{"compound": "InCd", "space_group": "Pmmn", "method": "PBEsol", "average volume per atom [Å³/atom]": 23.0}
{"compound": "Ir2CoNiSi4", "space_group": "Pm", "system": "+1.8% shear strain between [001] and [010]", "method": "r²SCAN", "remark": "doubtful", "density of states within about 0.2 eV of the Fermi energy [states/eV per atom]": 0.223}
{"compound": "NiRuZr2Si2", "space_group": "R-3m", "method": "LDA", "average volume per atom [Å³/atom]": 16.9}
{"compound": "TiMoN2", "space_group": "R-3m", "method": "PET-OMat-S (machine-learned potential)", "elastic modulus C44 [GPa]": 160.1, "Hill-averaged Poisson ratio": 0.362, "longitudinal wave speed cL in a polycrystal [km/s]": 7.794, "transverse acoustic velocity vT in polycrystalline form [km/s]": 3.622, "Debye characteristic temperature from elastic data [K]": 566.6}
{"compound": "Nb2NPO", "space_group": "P2/m", "method": "PBEsol", "crystal density [g/cm³]": 4.733, "mean nearest-neighbour (NN) spacing [angstrom]": 2.162, "length of lattice vector a [angstrom]": 5.368, "unit-cell parameter b [angstrom]": 2.821, "c-axis length [angstrom]": 6.282, "lattice angle β of the conventional cell [°]": 114.5}
{"compound": "Rh", "space_group": "Fm-3m", "method": "SCAN", "density of states within about 0.2 eV of the Fermi energy [states/eV per atom]": 1.192, "avg. Fermi velocity vF [10⁵ m/s]": 6.536, "Hill shear modulus [GPa]": 165.3, "E_VRH [GPa]": 413.8, "elastic modulus C11 [GPa]": 465.4, "elastic modulus C12 [GPa]": 183.1, "expt.": "shear modulus = 147 GPa (fcc), Young's modulus = 386 GPa (293 K, 99% purity), C11 = 413 GPa (single crystal), C12 = 194 GPa (single crystal)"}
{"compound": "AlGa2P3", "space_group": "P3m1", "system": "P3m1 order with 17% unlike pairs", "method": "PET-MAD-S 1.6+D3(BJ) (machine-learned potential)", "total energy with respect to the P3m1 configuration with 33% unlike-atom pairs [meV/atom]": -0.315}
{"compound": "ordered Si0.5Sn0.5", "space_group": "I-4m2", "method": "rSCAN", "density of states within about 0.2 eV of the Fermi energy [states/eV per atom]": 0.384, "avg. Fermi velocity vF [10⁵ m/s]": 12.75}
{"compound": "MnSe", "space_group": "R-3m", "method": "PET-OMat-S (machine-learned potential)", "average volume per atom [Å³/atom]": 19.9, "expt.": "MnSe (P63mc): volume = 24.70 Å³/atom (diffraction)"}
{"compound": "MnFeSSe", "system": "sheet, -2.4% uniaxial strain in its plane, at right angles to a shortest lattice vector", "method": "PBEsol", "remark": "doubtful", "length of lattice vector a [angstrom]": 3.455, "unit-cell parameter b [angstrom]": 3.769, "mean nearest-neighbour (NN) spacing [angstrom]": 2.214, "thickness between the outermost atoms [angstrom]": 2.705, "distance from sulfur to the closest atom in its first coordination shell [angstrom]": 2.161, "d_max from S to its first coordination shell [angstrom]": 2.199}
{"compound": "rock salt calcia", "system": "at 0.5 GPa", "method": "PBE", "length of lattice vector a [angstrom]": 4.823, "crystal density [g/cm³]": 3.320, "mean nearest-neighbour (NN) spacing [angstrom]": 2.412, "⟨dNN⟩ (O site, 6-fold coordination) [angstrom]": 2.412, "expt.": "CaO (Fm-3m) at ambient pressure: a = 4.811 Å, density = 3.3 g/cm³ (298 K)"}
{"compound": "Ga2Al2SiO8", "space_group": "C2/m", "method": "PET-OMat-S (machine-learned potential)", "average volume per atom [Å³/atom]": 10.2}
{"compound": "Bi2PbSnO6", "space_group": "Pmm2", "method": "SevenNet-l3i5 (machine-learned potential)", "formation energy from the elements [eV/atom]": -1.15}
{"compound": "rhombohedral barium titanium oxide", "method": "PBEsol", "formation energy from the elements [eV/atom]": -3.23, "expt.": "BaTiO3 (P4mm): formation enthalpy = -394.8 kcal/mol"}
{"compound": "tetragonal AGS", "system": "+3% biaxial strain in the (001) plane", "method": "PET-OMat-S (machine-learned potential)", "energy difference ΔE with respect to the unstrained lattice [meV/atom]": 6.752, "mean in-plane stress σ∥ (positive = tensile) [GPa]": 1.691}
{"compound": "VSnSe4", "system": "sheet", "method": "vdW-DF-cx", "vacuum work function [eV]": 5.46}